First-principles data

Task: estimate the LDA result for SnTaS3Se (P3m1).
Answer: formation energy -0.73 eV/atom

Experimentally, PtAl (P213) has a band gap of 0 eV (a metal, no gap).
Q: What does LDA give for monoclinic PtAl (C2/m, no. 12)?
A: The calculated band gap is 0.00 eV.

Task: estimate the SevenNet-0 (machine-learned potential) result for tetragonal Sr2CaAg (P4mm, no. 99).
Answer: elastic stiffness constant C44 7.89 GPa, ν (Hill average) 0.314, polycrystalline P-wave velocity 3.019 km s⁻¹, transverse wave speed cT in a polycrystalline solid 1.574 km s⁻¹ and Debye temperature (elastic) 154.5 K

Task: estimate the N12 result for rhombohedral PdCo3GeSi3 (R3, no. 146).
Answer: DOS within ~0.2 eV of EF 0.433 states/eV per atom

Q: What does GGA-PBEsol give for hexagonal MnAu5 (P-62m, no. 189) (at 6 GPa) (remark: without LO-TO splitting)?
A: The highest optical phonon frequency at Γ is 188 cm⁻¹.

Task: estimate the SCAN+rVV10 result for KAgZrF6 (P312) (at 10 GPa).
Answer: calculated band gap 3.11 eV

Task: estimate the SevenNet-0 (machine-learned potential) result for MgAgZn2 (P4/mmm) (on the lattice of MgPdZn2) (remark: without LO-TO splitting).
Answer: highest optical phonon frequency at Γ 275 cm⁻¹

Q: What does r2SCAN+rVV10 give for trigonal TiMoS3Te (P3m1, no. 156)?
A: The cell volume per atom is 20.3 Å³/atom.

Task: estimate the SevenNet-l3i5 (machine-learned potential) result for orthorhombic MoWTi2Si4 (Pmm2, no. 25).
Answer: bulk modulus 168 GPa

Task: estimate the GGA-PBEsol result for BaTiMnAs2O (Pmmm).
Answer: cell volume per atom 18.6 Å³/atom

Q: What does r²SCAN give for orthorhombic CaPtPb2O6 (Cmmm, no. 65) (+1.5% uniaxial strain along [100])?
A: The wavenumber of the lowest-lying optical phonon at the Brillouin zone centre (negative if imaginary) is 71.87 cm⁻¹.

Q: What does GGA-PBEsol give for monoclinic RbTlPdF3Br (Pm, no. 6) (-1% biaxial strain in the (001) plane)?
A: The calculated minimum direct energy gap is 1.339 eV.